Computed values

We ran DFT-r2SCAN on Hf₈NiPd (P4/mmm, No. 123) (uniaxial strain ε = +2% along [110]) and found that its mean atomic volume is 20 Å³/atom.

We ran HISS+SOC on RhPt₂Cu₄Ni (I4/mmm, No. 139) and found that its density of electronic states g(E) within roughly 0.2 eV on either side of the Fermi level is 0.564 states/eV per atom.

When TaV₅Rh₂ (P4̄m2, No. 115) ((001) biaxial strain, ε = -1%) is calculated with BEEF-vdW (remark: doubtful: the average over energy may be far from the value at the Fermi level itself, and can even change the other way), the density of electronic states g(E) within roughly 0.2 eV on either side of the Fermi level is 0.874 states/eV per atom.

We ran BEEF-vdW on NdTe3 (Cmcm) and found that its mean atomic volume is 33 Å³/atom. In the lab, NdTe3 (Ama2) shows a volume of 30.64 Å³/atom (diffraction).

When Sc₃VRu₄ (R3̄m, No. 166) ((0001) biaxial strain, ε = +1.5%) is calculated with DFT-PBEsol, the mean atomic volume is 15 Å³/atom.

We ran PET-MAD-S 1.6 (machine-learned potential) on Hg₄Se₃Te (R3m, No. 160) and found that its heat of formation is -0.2 eV/atom.

When CrNi5 (P4/mmm) is calculated with DFT-PBEsol, the mean atomic volume is 10 Å³/atom.

When C₆H₆GaIO₂ (P1̄, No. 2) is calculated with r2SCAN+D3(BJ), the heat of formation is -0.3 eV/atom.